Calculated properties

When ScVO3 (space group R-3) is calculated with HSE, the maximum local spin moment is 1.659 μ_B.

When a neutral interstitial lithium atom (Li_i) in Sr2Zn2Sb2O (space group P63/mmc) (supercell size: 42 atoms, reference: pure elements) is calculated with DFT-LDA (remark: doubtful: it includes the strain energy of another functional's geometry), the defect formation enthalpy ΔHf is -0.3 eV.

We ran HSE on a neutral sodium antisite on the lithium site (NaLi) in NaLiSiH6 (space group P312) (72-atom host supercell) and found that its computed largest spacing between adjacent energy levels near the Fermi level is 3.364 eV and its computed E_gap (HOMO-LUMO) is 3.364 eV.

When LaFeSn3(1 0 0) surface (space group I4mm) (film thickness 7.0 Å) is calculated with GGA-PBEsol, the average nearest-neighbour interatomic distance is 2.674 Å, the film thickness t from the outermost nuclear positions is 5.077 Å and the shortest interatomic distance d_min is 2.465 Å.

When CaZrNb2O8 (space group I-4m2) is calculated with r²SCAN, the electron effective mass is 0.85 m₀.

When Ga6NSbP2As2 (space group Pm) is calculated with DFT-LDA (remark: doubtful: it includes the strain energy of another functional's geometry), the alloy formation enthalpy from the Pm parent compounds Ga6NP3As2 and Ga6NSb3As2 is 19.35 meV per atom.

We ran r²SCAN on Ca2AlGa7 (space group C222) and found that its E_form is -0.4 eV/atom.

When Ni substituting for Cu (site 1 of 2) in BeCu2SnTe4 (space group I-4) (1 in 8) is calculated with HSE, the computed largest spacing between adjacent energy levels near the Fermi level is 0.639 eV, the computed E_gap (HOMO-LUMO) is 0.639 eV, the total spin moment per cell is 1 μ_B and the maximum local spin moment is 0.945 μ_B.

When monoclinic Ga2S3 (space group Cc) is calculated with HSE, the a is 11.35 Å, the cell length b is 6.498 Å and the c-axis length is 7.075 Å. Experimentally, it has a = 11.121, b = 6.409, c = 7.012 Å (powder, synchrotron X-ray diffraction, on the paper's own axes).

When a neutral Se-on-Mo antisite in EuMo6Se8 (space group R-3) (30-atom cell) is calculated with HSE03, the total spin moment per cell is 14.12 μ_B and the maximum local spin moment is 6.887 μ_B.

We ran r²SCAN on a neutral Ga vacancy (site 6 of 8) in Ga8P3As5 (space group Cm) (32-atom cell, from the pure elements) (remark: doubtful) and found that its defect formation enthalpy ΔHf is 3.5 eV.

We ran HSE on Rb3LuSc2Po6 (space group C2/m) and found that its V/N is 38 Å3/atom.

We ran r²SCAN on a neutral lanthanum antisite on the silver site (LaAg) in La3Pd2Ag (space group R-3c) (24-atom host supercell) (remark: doubtful: the result may have an error that comes from the set-up or the analysis) and found that its mean outward displacement of first-shell atoms from the defect site is 0.005 Å.

We ran HISS on Ni4Zn3Ge (space group I4/mmm) and found that its density of states within about 0.2 eV of the Fermi energy is 0.351 states/eV per atom.

When a neutral niobium antisite on the nickel site (NbNi) in NbCo4Ni (space group F-43m) (24-atom host supercell) is calculated with GGA-PBEsol, the density of states within about 0.4 eV of the Fermi energy is 1.439 states/eV per atom, the electron spin polarization in an energy window around EF is -35.42 % and the maximum local spin moment is 0.765 μ_B.

When TaCrAlC(10-10) surface (space group P63mc) (film thickness 5.1 Å) is calculated with HSE, the density of states within about 0.2 eV of the Fermi energy is 0.302 states/eV per atom and the maximum local spin moment is 2.842 μ_B.